## A15 V3Ga [Pm-3n], spins alternating (111) planes
WC results
electronic DOS in a window of about ±0.2 eV centered on the Fermi energy: 1.901 states/eV per atom
maximum site-projected spin moment: 0.001 μB

## ordered Sc₀.₅Ga₀.₅N [No. 123], (001) biaxial strain, ε = +3%
PET-OMat-S (machine-learned potential) results
elastic strain energy: 19.02 meV atom⁻¹
mean in-plane stress (negative in compression): 8.711 GPa

## Sr₂TiN₂Br₂ [No. 139], at 15 GPa
PBEsol results
computed Eg^dir: 0.373 eV

## AsAl₂BN₄ [No. 8], at 6 GPa
PBE0@PBE results
computed band gap: 2.4 eV

## ordered GeS₀.₂₅Te₀.₇₅ [No. 6]
GLLB-SC results
mh* (harmonic average over directions): 0.120 m_e

## MnFe₂ [No. 164], (0001) biaxial strain, ε = -4.5%
r2SCAN results
remark: without LO-TO splitting
ω_max(Γ): 291 cm⁻¹

## Cs₂CaSnBr₆ [No. 123], at 0.5 GPa
SevenNet-l3i5 (machine-learned potential) results
mean atomic volume: 39 Å³/atom

## Hf₂SiN₄ [No. 9]
LDA results
mh* (harmonic average over directions): 2.462 m_e

## Sr2HfZrO6 [I4/m], -2% biaxial strain in the (110) plane
HSE06 results
computed band gap: 5.4 eV

## ScNbO₄ [No. 115], at 8 GPa
PBEsol results
remark: doubtful
electron effective mass m*: 0.60 m_e

## GeSi6C7 [R3m], -0.5% uniaxial strain along [11-20]
GFN1-xTB (tight binding) results
remark: doubtful
electron effective mass m*: 0.52 m_e

## Ni4GeSi3 [R3], -1.5% biaxial strain in the (0001) plane
PBEsol results
mean atomic volume: 11 Å³/atom

## Y₂GeSiO₇ [No. 6], (001) biaxial strain, ε = -1%
HSE06@PBE results
computed band gap: 6.0 eV

## HfMo₃N₄ [No. 12], uniaxial strain ∥ [100]: +2.4%
MACE-MPA-0 (machine-learned potential) results
mean atomic volume: 11 Å³/atom

## NaBi [P4/mmm]
r2SCAN results
electronic DOS in a window of about ±0.2 eV centered on the Fermi energy: 0.333 states/eV per atom
average vF: 12.06 10⁵ m/s

## InBr [Cmcm]
rev-vdW-DF2 results
softest optical mode frequency at q = 0 (negative if unstable): 23.13 cm⁻¹

## CoAl2 [Cmcm]
PBEsol results
longitudinal wave velocity of the polycrystalline aggregate: 6.808 km s⁻¹
polycrystalline transverse sound velocity: 3.501 km s⁻¹
θD from the mean sound velocity: 501.0 K

## trigonal Te [P3121]
revPBE results
remark: doubtful: it relaxed to a cell whose proportions differ from the given one's by over 8%
mh* (harmonic average over directions): 0.256 m_e
G_VRH: 8.97 GPa
Hill-averaged Young's modulus: 20.84 GPa
C11: 12.69 GPa
C12: 2.03 GPa
experiment: hole mass = 0.19 m_e, shear modulus = 16 GPa (trigonal), Young's modulus = 39 GPa, C11 = 33 GPa, C12 = 8.6 GPa (trigonal, single crystal)

## LiNa₂H₆ [No. 189]
PBEsol results
ρ: 1.121 g/cm³
⟨dNN⟩: 1.720 angstrom
unit-cell parameter a: 5.382 angstrom
lattice constant c: 3.483 angstrom
mean Na-site bond distance (CN = 6): 2.514 angstrom

## CdZnO2 [Pmn21]
HSE06@PBE results
computed Eg^dir: 1.464 eV

## BaAgBi [No. 194], at 0.5 GPa
PBEsol results
softest optical mode frequency at q = 0 (negative if unstable): 30.03 cm⁻¹

## Ag₃BiS₃ [No. 161]
MS2 results
electron effective mass m*: 0.42 m_e

## NaHgCl₂ [No. 123]
PBE results
mean atomic volume: 26 Å³/atom

## ordered In₀.₅Al₀.₅Sb [No. 156], uniaxial strain ∥ [11-20]: +1%
PBEsol+D3(BJ) results
remark: doubtful: the gap is so narrow that the bands may be inverted
electron effective mass m*: 0.03 m_e